* Na-La-Rh-Ga compound NaLa4Rh6Ga6 [Im-3m]: DFT-r2SCAN E_form -0.76 eV per atom
* Ti4Nb2V2Re4Hg3 [Cmmm]: DFT-r2SCAN net spin moment 0.00 μB/atom
* C15 ScCo2, elements: metals: DFT-r2SCAN minimum site-exchange energy of two unlike atoms 2.08 eV
* cesium copper protactinium sulfide CsCu2PaS4 [C2/m]: DFT-HSE06 mean atomic volume 26.1 A^3/atom
* vanadium tungsten sulfide V2WS4 [P-1], (101) surface: DFT-r2SCAN ΔE_ads of undissociated H2 at the r²SCAN level -0.14 eV
* Pt-Be compound Pt8Be [I4/mmm]: DFT-r2SCAN mean atomic volume 14.7 A^3/atom
* Mg-Ti-Pt compound Mg2Ti3Pt23 [R-3m]: DFT-r2SCAN mean atomic volume 15.1 A^3/atom
* HgZn36Mn2PtTe40 [Pm]: r²SCAN+rVV10 (remark: the magnetic order is undecided) highest magnetic moment on any atom 4.34 Bohr magnetons, saturation magnetization 0.04 T, magnitude of the spin polarisation P at the Fermi energy 51 %, lowest energy among non-FM spin configurations, referenced to FM -1 meV per magnetic atom
* Ba2Ca(BO3)2 [C2/m]: DFT-r2SCAN calculated density 4.72 g/cm³, cohesive energy 6.34 eV per atom
* CaGeO3 perovskite [Pnma], neutral O vacancy, O-rich: DFT-HSE06 formation energy E_f 4.79 eV
* manganese carbide Mn2C [P-31m]: DFT-r2SCAN mean atomic volume 10.4 A^3/atom
* Ta3N5 [Cmcm]: DFT-r2SCAN mean atomic volume 12.8 A^3/atom [experiment: volume = 12.82 Å³/atom (diffraction)]
* thallium indium aluminum sulfide Tl3In3Al2S8 [Cc]: r²SCAN+rVV10 E_form -0.83 eV per atom
* calcium magnesium bismuth iodide CaMgBiI [P-3m1]: r²SCAN+rVV10 calculated band gap 1.72 eV
* Cu2CdSiS4 [Pmn21], Cu vacancy: the study of a defect (r²SCAN+rVV10, against HSE06's band edges) energy of formation of the defect with the Fermi energy at the gap centre, in the growth limit that favours it -0.18 eV
* InAl3N4 [Cm]: DFT-HSE06 calculated band gap 3.51 eV
* CoReN2 [P-6m2]: DFT-r2SCAN calculated minimum vertical gap between the valence and conduction bands 0.32 eV
* lanthanum aluminum oxide La15Al16O48 [R32], (01-12) surface: DFT-r2SCAN surface energy per unit area 1.36 J m-2
* La2Gd2Si2O7S3 [I41/amd]: DFT-r2SCAN (remark: the magnetic order is undecided) net spin moment 0.00 μB/atom
* GaAl2N3 [I-4m2]: DFT-r2SCAN incompressibility 206 GPa
* Cd7Te6S [R3m]: r²SCAN+rVV10 E_form -0.53 eV per atom
* SrScHf2N4 [R-3m]: DFT-PBEsol net spin moment 0.00 μB/atom
* Be24C9N4 [P-3m1]: DFT-r2SCAN E_form -0.46 eV per atom
* ZnInGaSnN4 [I-4]: DFT-r2SCAN calculated density 6.58 g/cm³, E_compound − E_competing phases 21 meV atom⁻¹, cohesive energy 3.85 eV per atom